Compound & Symmetry & System & Method & Remark & Result & measured \\
\hline
1T-TiS2 & P-3m1 & +2% uniaxial strain along [0001] & r2SCAN+D3(BJ) & - & average Poisson strain -0.104 % & - \\
LaPdPtGe$_2$ & #5 & - & r2SCAN & - & ρ$_{calc}$ 9.874 g/cm^3; avg. NN distance r$_{NN}$ 2.643 Å; cell parameter a 6.103 Å; cell parameter along the b axis 19.41 Å; c lattice constant 5.795 Å; lattice parameter β (conventional cell) 120.6 degrees & - \\
Mg$_2$CoAl & #194 & - & MS-PBEl & - & cell volume per atom 16.8 Å^3/atom & - \\
HfTaGe & #129 & - & r2SCAN & - & E$_{form}$ -0.62 eV/atom & - \\
Cd$_4$SnO$_5$ & #79 & - & PBEsol & - & conduction-band effective mass 0.65 m₀ & - \\
Li$_4$CrFe$_3$O$_8$ & #10 & -0.8% biaxial strain in the (001) plane & LDA & - & density of electronic states g(E) within roughly 0.4 eV on either side of the Fermi level 0.777 states/eV per atom; spin polarisation in the vicinity of the Fermi level 7.06 %; largest atomic spin magnetic moment 3.556 μ_B & - \\
C$_8$H$_8$O$_2$Se$_2$ & #2 & on the lattice of C8H8O2S2 & PBEsol+D3(BJ) & - & theoretical E$_{gap}$ 1.07 eV & - \\
MnNi$_2$ & #11 & -3% uniaxial strain along [100] & PBEsol+DMFT & - & largest screened d-shell local moment in the paramagnetic phase 2.824 μ_B; largest instantaneous d-shell moment m$_{inst}$ 3.188 μ_B & - \\
NpS$_2$ & #129 & - & PBEsol & - & ρ$_{calc}$ 9.075 g/cm^3; avg. NN distance r$_{NN}$ 2.751 Å; cell parameter a 3.853 Å; c lattice constant 7.424 Å; mean first-shell distance at the S site 2.768 Å & - \\
SrLa$_2$SnO$_6$ & #146 & +1% biaxial strain in the (0001) plane & DD-PBE0 & - & theoretical E$_g$^dir 5.851 eV & - \\
Ga$_7$AlSe$_5$S$_3$ & #156 & - & HSE06+D3 & - & cell volume per atom 24.0 Å^3/atom & - \\
Sr$_2$Sb$_2$O$_2$Se$_3$ & #12 & - & B1WC & - & theoretical E$_{gap}$ 1.34 eV & Sr2Sb2O2Se3 (P21/c): optical gap 1.72 eV (at an unstated temperature, by diffuse reflectance, on a powder) \\
Pt$_3$Mn$_4$ & #146 & - & AM05 & not the ground state & net magnetization 2.25 μB per atom & - \\
Hf$_3$Si$_3$N$_8$ & #146 & +4.5% biaxial strain in the (0001) plane & AM05 & - & conduction-band effective mass 1.77 m₀ & - \\
Sc$_5$Ge$_3$ & #193 & +1.6% uniaxial strain along [1-100] & HISS & - & cell volume per atom 20.1 Å^3/atom & - \\
MgSn2Sb2 & R-3m & - & PET-MAD-S 1.6 (machine-learned potential) & - & cell volume per atom 28.5 Å^3/atom & - \\